K2La2Si3O10 (space group No. 139) was studied in r2SCAN meta-GGA, where its density equals 5.084 g/cm³, its mean distance to the nearest neighbour equals 1.936 Å, its lattice constant a equals 3.581 Å, its lattice constant c equals 30.58 Å and its mean distance from the K site to its 5 nearest neighbours equals 2.628 Å.

Within PBE+U, lithium cobalt arsenate (space group No. 62) is found to have a net moment of 0.00 μB/atom.

the iridium molybdenum oxide IrMoO5 (space group No. 38) (ε_biax = +0.8% in the (001) plane) was studied in DFT (PBEsol), where its volume equals 13.1 Å³/atom.

Within r2SCAN meta-GGA, TiO2 (space group P3121) (+1% uniaxial strain along [11-20]) is found to have a mean electron mass of 1.21 m_e. As measured, unstrained TiO2 (anatase, I41/amd) has an electron mass of 1 m_e (single crystal).

Within MACE-MPA-0 (machine-learned potential), In2AlAs2Sb (space group P3m1) (-1.6% biaxial strain in the (0001) plane) is found to have a lowest optical phonon at the zone centre (negative if imaginary) of 30.19 cm⁻¹.

Within MACE-MPA-0 (machine-learned potential), BaSrZrSnO6 (space group No. 131) is found to have a transverse speed of sound in a polycrystal of 3.734 km/s and an elastic Debye temperature of 504.2 K.

the scandium hafnium silicide ScHfSi (space group No. 194) was studied in WC (remark: without LO-TO splitting), where its top optical phonon equals 340 cm-1.

Pb2CaI6 (space group P3m1) was studied in DFT-LDA, where its volume equals 38.7 Å³/atom.

Within GFN1-xTB (tight binding), Ge3C (space group No. 164) is found to have an elastic constant C11 of 79.81 GPa, an elastic constant C12 of 42.40 GPa, an elastic constant C13 of 30.17 GPa, an elastic constant C33 of 163.9 GPa and an elastic constant C44 of 17.15 GPa.

the hafnium vanadium platinum silicide Hf2VPtSi4 (space group No. 6) (+2% uniaxial strain parallel to [100]) was studied in PET-MAD-S 1.6 (machine-learned potential), where its energy relative to the unstrained cell equals 4.303 meV/atom and its uniaxial stress, positive in tension equals 2.611 GPa.

Fe2Co3Au3 intermetallic (space group No. 47) was studied in PET-OMat-S (machine-learned potential) (remark: without LO-TO splitting), where its top optical phonon equals 232 cm-1.

Within HSEsol, InGa3As2Sb2 (space group No. 156) is found to have a calculated band gap of 0.00 eV.

Within DFT (PBE), Cd3Zn2S4Se (space group No. 160) is found to have a mean electron mass of 0.11 m_e.

Within revPBE, the sodium manganese arsenide NaMnAs (space group No. 129) is found to have a volume of 20.8 Å³/atom. Measurements on it find a volume of 20.87 Å³/atom (diffraction).

Within PET-MAD-S 1.6 (machine-learned potential), the thallium titanium fluoride Tl2TiF6 (space group No. 164) is found to have a volume of 16.1 Å³/atom.

wurtzite indium(III) antimonide was studied in r²SCANh, where its calculated smallest direct gap equals 0.603 eV. Experimentally, InSb (sphalerite, F-43m) has a band gap of 0.18 eV (at Γ).

Within PET-MAD-S 1.6+D3(BJ) (machine-learned potential), barium zirconium trisilicate (space group No. 188) is found to have a volume of 14.2 Å³/atom.

the indium gallium aluminum arsenide In2Ga3AlAs6 (space group No. 156) was studied in DFT (PBEsol), where its density equals 5.170 g/cm³, its mean distance to the nearest neighbour equals 2.494 Å, its lattice constant a equals 4.089 Å, its lattice constant c equals 20.30 Å and its mean distance from the As site to its 4 nearest neighbours equals 2.517 Å.

Within PBE+D3(BJ), zinc silicon nitride (space group No. 160) is found to have a lattice constant a of 3.060 Å, a lattice constant c of 15.56 Å, a density of 4.797 g/cm³ and a mean distance to the nearest neighbour of 1.779 Å.

Ni4SiGe3 (space group No. 6) (-1% uniaxial strain parallel to [010]) was studied in r2SCAN meta-GGA, where its volume equals 12.9 Å³/atom.

Within DFT (PBEsol), the ytterbium carbide YbC6 (space group No. 194) is found to have a lattice constant a of 4.324 Å, a density of 5.765 g/cm³, a mean distance to the nearest neighbour of 1.609 Å, a shortest distance from Yb to its first shell of neighbours of 2.614 Å and a longest distance from Yb to its first shell of neighbours of 2.614 Å. In experiments on it, a = 4.32, c = 9.207 Å (powder X-ray diffraction).

Within PET-OMat-S (machine-learned potential), Hf4AlN3 (space group P63/mmc) (remark: without LO-TO splitting) is found to have a top optical phonon of 537 cm-1.

GaTaAs2I2 (space group No. 6) (under 1 GPa) was studied in DFT (PBE) (remark: doubtful: the gap is so narrow that the bands may be crossed or inverted), where its calculated smallest direct gap equals 0.635 eV.

1T-RhTe2 (space group P-3m1) (+2.4% biaxial strain in the (0001) plane) was studied in DFT (PBEsol), where its volume equals 23.9 Å³/atom. Experimentally, unstrained RhTe2 (Pa-3) has a volume of 22.27 Å³/atom (diffraction).